DFT results

Within DFT (PBEsol), wurtzite ZnS (P63mc) is found to have a density of 4.203 g/cm³, a mean distance to the nearest neighbour of 2.320 Å, a lattice constant a of 3.784 Å, a lattice constant c of 6.210 Å and a mean distance from the S site to its 4 nearest neighbours of 2.321 Å. As measured, it has a density of 4.09 g/cm³ (wurtzite 2H, X-ray density) and a = 3.823, c = 6.256 Å (2H wurtzite, pure end member of linear composition fit).
TiFeO3 (Cmcm) was studied in DFT (PBEsol), where its density equals 5.302 g/cm³, its mean distance to the nearest neighbour equals 1.992 Å, its lattice constant a equals 2.852 Å, its lattice constant b equals 9.318 Å, its lattice constant c equals 7.151 Å and its shortest distance from Fe to another atom equals 2.080 Å. Experiment gives TiFeO3 (R-3) a density of 4.72 g/cm³.
ordered Ge0.25Si0.75O2 (Immm) was studied in DFT (PBE), where its density equals 4.659 g/cm³, its mean distance to the nearest neighbour equals 1.789 Å, its lattice constant a equals 6.060 Å, its lattice constant b equals 6.103 Å and its lattice constant c equals 10.98 Å.
Within DFT (PBE), defect stannite ZnIn2Se4 (I-42m) is found to have a density of 5.119 g/cm³, a mean distance to the nearest neighbour of 2.536 Å, a lattice constant a of 5.859 Å, a lattice constant c of 11.54 Å and a mean distance from the Zn site to its 4 nearest neighbours of 2.498 Å. Experimentally, it has a = 5.711, c = 11.421 Å (powder X-ray diffraction). Experimentally, ZnIn2Se4 (defect chalcopyrite, I-4) has a density of 5.44 g/cm³.
Within DFT (PBEsol), Au4NiIn2Sn (Pmm2) is found to have a density of 13.00 g/cm³, a mean distance to the nearest neighbour of 2.727 Å, a lattice constant a of 3.369 Å, a lattice constant b of 4.319 Å, a lattice constant c of 10.49 Å and a mean distance from the Ni site to its 7 nearest neighbours of 2.758 Å.
Within DFT (PBE), bcc Sn (at 0.5 GPa) is found to have a density of 7.194 g/cm³, a mean distance to the nearest neighbour of 3.290 Å and a shortest distance from Sn to another atom of 3.290 Å. Measurements on Sn (white (β), I41/amd) at ambient pressure find a density of 7.28 g/cm³ (298 K).
CdAl11 (Amm2) was studied in DFT (PBEsol), where its density equals 3.374 g/cm³, its mean distance to the nearest neighbour equals 2.819 Å, its lattice constant a equals 9.509 Å, its lattice constant b equals 2.859 Å, its lattice constant c equals 14.81 Å and its mean distance from the Cd site to its 12 nearest neighbours equals 2.921 Å.
WAg (R-3m) was studied in DFT (PBEsol), where its density equals 15.14 g/cm³, its mean distance to the nearest neighbour equals 2.756 Å, its lattice constant a equals 2.756 Å, its lattice constant c equals 14.59 Å and its shortest distance from W to another atom equals 2.756 Å.
LiCuIBr (P3m1) was studied in DFT (PBEsol), where its density equals 4.458 g/cm³, its mean distance to the nearest neighbour equals 2.499 Å, its lattice constant a equals 4.205 Å, its lattice constant c equals 6.746 Å and its mean distance from the I site to its 4 nearest neighbours equals 2.627 Å.
In3NSb2 (P3m1) was studied in DFT (PBEsol), where its density equals 6.046 g/cm³, its mean distance to the nearest neighbour equals 2.495 Å, its lattice constant a equals 4.207 Å, its lattice constant c equals 10.79 Å and its mean distance from the N site to its 4 nearest neighbours equals 2.386 Å.
Within DFT (PBEsol), ordered MgS0.25Se0.5Te0.25 (Pmm2) is found to have a density of 3.212 g/cm³, a mean distance to the nearest neighbour of 2.562 Å, a lattice constant a of 4.254 Å, a lattice constant b of 4.256 Å, a lattice constant c of 11.85 Å and a mean distance from the Mg site to its 4 nearest neighbours of 2.595 Å.
Sb (Pm-3m) was studied in DFT (PBEsol), where its density equals 7.032 g/cm³, its mean distance to the nearest neighbour equals 3.064 Å, its lattice constant a equals 3.064 Å and its mean distance from the Sb site to its 6 nearest neighbours equals 3.064 Å. In experiments on it, a = 3.16 Å (diffraction). In experiments on Sb (grey, R-3m), the density is 6.68 g/cm³ (293 K).